DFT results

We ran r²SCAN on tungsten dioxide [Fm-3m, no. 225] (biaxially strained by +1% in the (001) plane) and found that its ρλ perpendicular to the c-axis is 6.878 10⁻¹⁶ Ω m², its (ρλ)_c is 5.286 10⁻¹⁶ Ω m², its strain-induced change in total energy is 0.395 meV atom⁻¹ and its average in-plane stress (tensile positive) is 1.586 GPa.
We ran GGA-PBEsol on Y2CdCu3 [P4mm] and found that its ρλ perpendicular to the c-axis is 19.39 10⁻¹⁶ Ω m², its (ρλ)_c is 44.53 10⁻¹⁶ Ω m², its Poisson's ratio (Hill) is 0.338, its polycrystalline P-wave velocity is 4.181 km s⁻¹, its polycrystalline transverse sound velocity is 2.069 km s⁻¹ and its Debye temperature derived from elastic moduli is 261.6 K.
When trivanadium silicide [P4/mmm, no. 123] is calculated with GGA-PBEsol, the ρλ perpendicular to the c-axis is 10.49 10⁻¹⁶ Ω m² and the (ρλ)_c is 9.076 10⁻¹⁶ Ω m².
We ran GGA-PBEsol on Lu2PtAl3 [R-3m, no. 166] and found that its ρλ perpendicular to the c-axis is 13.47 10⁻¹⁶ Ω m², its (ρλ)_c is 11.15 10⁻¹⁶ Ω m², its Poisson's ratio (Hill) is 0.252, its polycrystalline P-wave velocity is 4.585 km s⁻¹, its polycrystalline transverse sound velocity is 2.640 km s⁻¹ and its Debye temperature derived from elastic moduli is 332.4 K.
When WMoGa [I4mm, no. 107] (constrained to the TaMoGa lattice) is calculated with r²SCAN, the ρλ perpendicular to the c-axis is 10.04 10⁻¹⁶ Ω m² and the (ρλ)_c is 7.371 10⁻¹⁶ Ω m².
When Ru2Ni [P-3m1, no. 164] ((0001) biaxial strain, ε∥ = +2.4%, ε⊥ = 0) is calculated with r²SCAN, the ρλ perpendicular to the c-axis is 4.002 10⁻¹⁶ Ω m², the (ρλ)_c is 6.411 10⁻¹⁶ Ω m², the strain-induced change in total energy is 30.24 meV atom⁻¹ and the average in-plane stress (tensile positive) is 14.94 GPa.
When VMo2 [P-3m1, no. 164] is calculated with r²SCAN, the ρλ perpendicular to the c-axis is 8.450 10⁻¹⁶ Ω m² and the (ρλ)_c is 6.576 10⁻¹⁶ Ω m².
We ran GGA-PBEsol on BaNi2As2 [P-3m1, no. 164] and found that its ρλ perpendicular to the c-axis is 12.05 10⁻¹⁶ Ω m², its (ρλ)_c is 16.34 10⁻¹⁶ Ω m², its Poisson's ratio (Hill) is 0.313, its polycrystalline P-wave velocity is 4.339 km s⁻¹, its polycrystalline transverse sound velocity is 2.263 km s⁻¹ and its Debye temperature derived from elastic moduli is 278.1 K. Experimentally, BaNi2As2 (C2/m) has a Debye temperature of 250 K (from the low-temperature heat capacity).